At the r2SCAN level, Sm$_2$Zr$_2$O$_7$ (space group Fd-3m) shows an incompressibility of 178 GPa. As measured, Sm2Zr2O7 (Fd-3m) has a bulk modulus of 173 GPa (ultrasonic pulse-echo). According to r2SCAN+U, TiV$_2$O$_6$ (space group Cm) has an incompressibility of 151 GPa. According to r2SCAN, Fe$_2$NiRh$_9$ (space group P4/mmm) has an incompressibility of 247 GPa. According to r2SCAN, MgNi$_2$Cu$_3$ (space group P6/mmm) has an incompressibility of 137 GPa.